| compound | symmetry | functional | ρ(300 K) [micro-ohm cm] | lab value |
|---|---|---|---|---|
| NbAl2B6 | P6/mmm | r2SCAN | 9.3 | - |
| NaZnSn | P4/nmm | PBEsol | 30.5 | - |
| NbBeB | P63/mmc | r2SCAN | 11.2 | - |
| ScMgIrPt | F-43m | r2SCAN | 8.3 | - |
| Ba2PtIrN2 | P4/mmm | r2SCAN | 4.1 | - |
| BaIn2 | Imma | r2SCAN | 44.2 | - |
| Hf2Nb4Ag | I4/mmm | PBEsol | 38.8 | - |
| YPdPt2 | P4/mmm | r2SCAN | 12.8 | - |
| LaTcSi | P4/nmm | PBEsol | 72.6 | - |
| Y2ZnSi3 | P-6m2 | PBEsol | 15.7 | - |
| LiGa2Al2 | I4/mmm | r2SCAN | 11.2 | - |
| CaNi2Zn3 | P6/mmm | r2SCAN | 11.5 | - |
| LiLaPbSi | Cmcm | PBEsol | 25.0 | - |
| ScZrN2 | R-3m | r2SCAN | 13.5 | - |
| BiThTe | P4/nmm | PBEsol | 16.1 | - |
| LiCu2Al | Fm-3m | r2SCAN | 4.3 | - |
| YPd2Al | P63/mmc | r2SCAN | 16.6 | - |
| PtCd2 | P4/mmm | PBEsol | 6.0 | - |
| TiNbS2 | P-6m2 | r2SCAN | 19.3 | - |
| spinel CuRh2S4 | Fd-3m | r2SCAN | 206.6 | resistivity = 1585 μΩ cm (spinel, 298 K) |
| Li2NiN | P-3m1 | PBEsol | 4.1 | - |
| TaBeB | P63/mmc | PBEsol | 9.7 | - |
| tetragonal zirconium dihydride | - | r2SCAN | 15.3 | - |
| BaPd3Zn2 | P6/mmm | PBEsol | 9.3 | - |
| TiGeTe | P4/nmm | r2SCAN | 19.5 | - |
| antiperovskite Sc3SnC | - | r2SCAN | 25.5 | - |
| ZrGeTe | P4/nmm | r2SCAN | 20.3 | resistivity = 50 μΩ cm (tetragonal ZrSiS-type (PbFCl-type), single crystal, in the basal plane, 300 K, four-point ac resistivity) |
| PbThTe | I4/mmm | PBEsol | 12.9 | - |
| Na2MgIn4 | I4/mmm | PBEsol | 11.9 | - |
| TaSiTe | P4/nmm | r2SCAN | 31.1 | - |
| AcPd3 | R-3m | r2SCAN | 46.3 | - |
| ThPa3Co4Sn4 | I-42m | r2SCAN | 189.3 | - |